Simulation summary

Q: What does MACE-MPA-0 (machine-learned potential) give for In1 O6 Sc1 Sn1 Sr1 in No. 146?
A: The minimum optical phonon frequency ω_min at the Γ point (imaginary modes negative) is 116.8 cm-1.

Task: estimate the PET-MAD-S 1.6 (machine-learned potential) result for F6 Ge2 Pb1 in No. 12.
Answer: minimum optical phonon frequency ω_min at the Γ point (imaginary modes negative) 30.30 cm-1

Q: What does GGA-PBEsol give for B2Al2PSb2As in C2?
A: The minimum optical phonon frequency ω_min at the Γ point (imaginary modes negative) is 88.36 cm-1.

Q: What does GFN1-xTB (tight binding) give for Al4 As2 P1 Sb1 in No. 82?
A: The minimum optical phonon frequency ω_min at the Γ point (imaginary modes negative) is 43.84 cm-1.

Q: What does HSE12s give for As2 Ni2 Sr1 in No. 139 (+3% equibiaxial strain in (100), other strain components zero)?
A: The minimum optical phonon frequency ω_min at the Γ point (imaginary modes negative) is -42.23 cm-1.

Task: estimate the r²SCAN result for Cd1 Pd1 in No. 62.
Answer: minimum optical phonon frequency ω_min at the Γ point (imaginary modes negative) 62.80 cm-1

Task: estimate the PET-OMat-S (machine-learned potential) result for alpha-TiAu ([110], [001] shear strain component = +3.38%).
Answer: minimum optical phonon frequency ω_min at the Γ point (imaginary modes negative) 92.87 cm-1

Task: estimate the r²SCAN result for Cs2WO4 (cesium tungstate) in No. 121.
Answer: minimum optical phonon frequency ω_min at the Γ point (imaginary modes negative) 18.25 cm-1, average high-frequency dielectric constant 2.096, long-wavelength refractive index n_∞ averaged over polarisation directions 1.448 and refractive index difference n_e − n_o -0.001

Q: What does GGA-PBEsol give for Fr2AgGaF6 in Fm-3m (+1.5% biaxial strain in the (111) plane, other dimensions held)?
A: The minimum optical phonon frequency ω_min at the Γ point (imaginary modes negative) is 54.27 cm-1.

Task: estimate the PET-MAD-S 1.6 (machine-learned potential) result for Pb1 S1 Se2 Te1 Zn3 in No. 8 (at the lattice parameters of CdZn3Se2STe).
Answer: minimum optical phonon frequency ω_min at the Γ point (imaginary modes negative) 30.07 cm-1

Q: What does MACE-MPA-0 (machine-learned potential) give for AlB2 (aluminum diboride) in No. 191?
A: The minimum optical phonon frequency ω_min at the Γ point (imaginary modes negative) is 245.0 cm-1.

Q: What does HSE give for Ag2 Ba1 Ga2 in No. 139?
A: The minimum optical phonon frequency ω_min at the Γ point (imaginary modes negative) is 31.60 cm-1.

Task: estimate the B3LYP result for As1 Ga1 Na1 in No. 12.
Answer: minimum optical phonon frequency ω_min at the Γ point (imaginary modes negative) 83.93 cm-1

Q: What does SevenNet-l3i5 (machine-learned potential) give for As2 Ca1 Mn2 in No. 164 (remark: not the ground state)?
A: The minimum optical phonon frequency ω_min at the Γ point (imaginary modes negative) is 92.20 cm-1.

Q: What does r²SCAN give for MgScPt in Cmcm?
A: The minimum optical phonon frequency ω_min at the Γ point (imaginary modes negative) is 71.89 cm-1.

Task: estimate the DFT-LDA result for infinite-layer SrCuO2 in P4/mmm.
Answer: minimum optical phonon frequency ω_min at the Γ point (imaginary modes negative) 154.9 cm-1

Q: What does r²SCAN give for Ge8 Pb3 Sn1 in No. 25?
A: The minimum optical phonon frequency ω_min at the Γ point (imaginary modes negative) is 10.64 cm-1.

Q: What does GGA-PBEsol give for YPd2Sn in Fm-3m (at 5 GPa)?
A: The minimum optical phonon frequency ω_min at the Γ point (imaginary modes negative) is 79.07 cm-1, the electron-phonon interaction constant lambda is 1.109 and the electron mean free path at 300 K is 2.587 nm.
In the lab, YPd2Sn (Fm-3m) at ambient pressure shows an electron–phonon coupling constant of 0.7 (polycrystal, by McMillan's formula, inverted McMillan formula from Tc and the Debye temperature).

Q: What does HSE give for PtPd2 in P-3m1 (+1% biaxial strain in the (0001) plane)?
A: The minimum optical phonon frequency ω_min at the Γ point (imaginary modes negative) is 75.45 cm-1.

Task: estimate the GGA-PBEsol result for Ge2 In1 Nb1 O8 in No. 119.
Answer: minimum optical phonon frequency ω_min at the Γ point (imaginary modes negative) 96.35 cm-1, average high-frequency dielectric constant 4.995, isotropic average of the lattice thermal conductivity tensor at 300 K 7.856 W m-1 K-1, κ_L (⊥ c, 300 K) 8.242 W m-1 K-1, κ_L along the c axis at 300 K 7.086 W m-1 K-1 and Tr(κ_L)/3 at 300 K with zero isotopic mass variance 7.900 W m-1 K-1

Q: What does GGA-PBEsol give for Mg2 Se1 Te1 in No. 122 (ε_biax = +2.4% in the (001) plane)?
A: The minimum optical phonon frequency ω_min at the Γ point (imaginary modes negative) is 62.43 cm-1, the average high-frequency dielectric constant is 5.299, the long-wavelength refractive index n_∞ averaged over polarisation directions is 2.302 and the refractive index difference n_e − n_o is -0.009.

Task: estimate the GGA-PBEsol result for rosiaite-type calcium metaantimonate (ε_biax = -3% in the (0001) plane).
Answer: minimum optical phonon frequency ω_min at the Γ point (imaginary modes negative) 130.8 cm-1, isotropic average of the lattice thermal conductivity tensor at 300 K 10.76 W m-1 K-1, κ_L (⊥ c, 300 K) 13.06 W m-1 K-1, κ_L along the c axis at 300 K 6.153 W m-1 K-1 and Tr(κ_L)/3 at 300 K with zero isotopic mass variance 10.86 W m-1 K-1

Task: estimate the HSE result for Ag1 Ga1 Sc1 in No. 187 (+0.75% [1-100] uniaxial strain).
Answer: minimum optical phonon frequency ω_min at the Γ point (imaginary modes negative) 93.41 cm-1

Q: What does GGA-PBEsol give for Ge2 La1 Pt2 Zr1 in No. 164?
A: The minimum optical phonon frequency ω_min at the Γ point (imaginary modes negative) is -59.29 cm-1.